Calculated properties

[DFT-HSE06] Cu5Sc3Se7 in P3, No. 143: computed smallest direct gap = 1.85 eV
[DFT-HSE06] indium monosulfide in Pnnm, No. 58: computed smallest direct gap = 2.36 eV, computed band gap with SOC = 2.35 eV [measured: smallest direct gap = 2.58 eV (orthorhombic, single crystal, 10 K, optical absorption), band gap = 2.11 eV (orthorhombic, single crystal, 10 K, optical absorption)]
[r2SCAN+rVV10] FH4P in F-43m, No. 216: computed smallest direct gap = 5.06 eV
[DFT-HSE06] Li2In3Si2As in Imm2: computed smallest direct gap = 0.77 eV
[DFT-HSE06] B2S3Si in Im-3, No. 204: computed smallest direct gap = 0.55 eV
[DFT-HSE06] GeTe3Tl3 in R-3, No. 148: computed smallest direct gap = 1.37 eV
[DFT-HSE06] BaLaGaO4 in P212121: computed smallest direct gap = 5.66 eV
[DFT-HSE06] alpha-mercury sulfide: computed smallest direct gap = 2.26 eV [measured: band gap = 2.1 eV (red form)]